Simulation summary

With PET-OMAD-S (machine-learned potential), we obtain for TiVC2 (space group R-3m, No. 166) ((11-20)-plane biaxial strain: +1%) an average volume per atom of 9.4 Å^3/atom.
With PET-OMat-S (machine-learned potential), we obtain for HfZrTi2Si8 (space group Amm2, No. 38) ((001)-plane biaxial strain: -2%) an average volume per atom of 15.2 Å^3/atom.
Calculations on ZnSiN2 (zinc silicon nitride) (space group R3m, No. 160) with PBE+D3 yield an average volume per atom of 10.6 Å^3/atom.
Calculations on SrZnTaO4 (space group I4mm, No. 107) with r2SCAN meta-GGA yield an average volume per atom of 14.0 Å^3/atom.
Calculations on layered lithium niobite with DFT (PBE) yield an average volume per atom of 9.7 Å^3/atom. Measurements on it find a volume of 9.66 Å³/atom (diffraction).
Calculations on ZrSnS4 (space group P2/m, No. 10) (at 0.5 gigapascals) with DFT-LDA yield an average volume per atom of 21.2 Å^3/atom.
Calculations on AlCNi3 (space group Pm-3m, No. 221) ((001)-plane biaxial strain: -2.25%) with DFT-LDA yield an average volume per atom of 9.8 Å^3/atom.
With DFT (PBE), we obtain for MgCd2Zn2O5 (space group R3m, No. 160) an average volume per atom of 14.0 Å^3/atom.